TM run on MnFe8Co3Pd4 in #99 finished: mean density of states in a window of roughly ±0.4 eV centred on EF = 0.806 states/eV per atom, near-EF spin polarization = -40.87 %, highest spin magnetic moment among all atomic sites = 2.984 μB
DFT-LDA run on Ta4TiCrFe2 in P4/mmm (remark: doubtful) finished: MCA energy (positive for easy-axis anisotropy) = -0.017 meV/atom, magnetocrystalline anisotropy energy per unit volume (positive values favor an easy axis) = -0.185 MJ/m³
optB88-vdW run on Sr4CuAuSb2 in P4/mmm finished: ΔHf = -0.89 eV per atom
DFT (PBEsol) run on Mg2Hg2ZnTe5 in R3m, R3m order with 12% unlike pairs finished: configurational energy relative to the ordered R3m structure containing 25% unlike pairs = 0.890 meV/atom, mh* (harmonic average over directions) = 0.207 m₀
PBEsol+U run on Ca2CrSbO6 in #12, ferromagnetic alignment finished: magnetic moment = 0.30 Bohr magnetons per atom [experiment: Ca2CrSbO6 (P21/c): saturation moment per atom 0.236 μB (powder, 5 K, magnetometry)]
DFT (PBEsol) run on Co2Ir3NiAl6 in #6 finished: ΔHf = -0.78 eV per atom
TM run on MnNi2Al3 in #123 (remark: doubtful) finished: theoretical band gap = 0.00 eV
HSE06+D3(BJ) run on C5H9NO3S in #1 finished: theoretical band gap = 5.63 eV
optB86b-vdW run on Ti4Se5S3 in Pm, on the lattice of Hf4Se5S3 (remark: doubtful: the gap is so narrow that the bands may be crossed or inverted) finished: theoretical smallest valence-to-conduction band gap at the same k-point = 0.212 eV
B3LYP run on Hg3SeTe2 in I-4m2, at 4 GPa finished: theoretical smallest valence-to-conduction band gap at the same k-point = 0.257 eV
r2SCAN meta-GGA run on FeCo4Pt in F-43m, on the lattice of NbCo4Pt finished: mean density of states in a window of roughly ±0.2 eV centred on EF = 0.821 states/eV per atom, near-EF spin polarization = -65.91 %, G_VRH = 60.73 GPa, Hill-averaged Young's modulus = 162.3 GPa, elastic stiffness constant C11 = 238.5 GPa, elastic stiffness constant C12 = 129.1 GPa
DFT (PBEsol) run on Mg2Zn4Se5S in #1 finished: ΔHf = -0.86 eV per atom
Stillinger-Weber (force field) run on Cd3Hg2ZnTe6 in Cm finished: G_VRH = 18.11 GPa, Hill-averaged Young's modulus = 47.82 GPa, Poisson's ratio (Voigt–Reuss–Hill average) = 0.320, polycrystalline longitudinal elastic wave velocity vl = 3.218 km s⁻¹, polycrystalline transverse sound velocity = 1.656 km s⁻¹, Debye temperature (elastic) = 172.3 K
SevenNet-0 (machine-learned potential) run on Mn5Ni in #38 finished: ΔHf = 0.02 eV per atom
rVV10 run on ordered TiS0.2Se1.8 in #156 finished: atomic volume = 22.1 Å^3/atom
MACE-MPA-0 (machine-learned potential) run on NbMo6 in #166, (0001) biaxial strain, ε = -1.2% finished: elastic strain energy = 5.450 meV/atom, mean in-plane stress σ∥ (positive = tensile) = -4.641 GPa
CHGNet 0.3.0 (machine-learned potential) run on Zr2Ti2CN3 in #160, uniaxial strain ε = +2.4% along [0001] finished: elastic strain energy = 3.082 meV/atom, longitudinal stress in uniaxial tension (+) or compression (−) = 3.778 GPa
DFT (PBEsol) run on PbZrO3 in #38, strained +1.5% in shear between [100] and [010] finished: mh* (harmonic average over directions) = 0.574 m₀, elastic strain energy = 0.686 meV/atom, σ_shear = 1.014 GPa
SOGGA run on MnPtTe in #160, uniaxially strained by -1.5% along [1-100], zero transverse strain finished: mean density of states in a window of roughly ±0.4 eV centred on EF = 0.305 states/eV per atom, highest spin magnetic moment among all atomic sites = 4.075 μB
optPBE-vdW run on Co3Zn2Sn in #164 finished: theoretical band gap = 0.00 eV
r2SCAN+rVV10 run on 1T-HfSe2 in #164, uniaxial strain ε = +4.5% along [1-100] finished: mh* (harmonic average over directions) = 0.552 m₀, elastic strain energy = 17.84 meV/atom, longitudinal stress in uniaxial tension (+) or compression (−) = 5.018 GPa
DFT (PBEsol) run on Ag2CuAlTe4 in I-4, on the lattice of Ag2CuAlSe4 finished: mean density of states in a window of roughly ±0.2 eV centred on EF = 0.507 states/eV per atom
DFT (PBEsol) run on CuCd2AlTe4 in #121 (remark: without LO-TO splitting) finished: maximum zone-center phonon frequency (no LO-TO splitting) = 295 cm⁻¹
DFT-LDA run on YOI in #166 finished: CBM effective mass = 1.27 m₀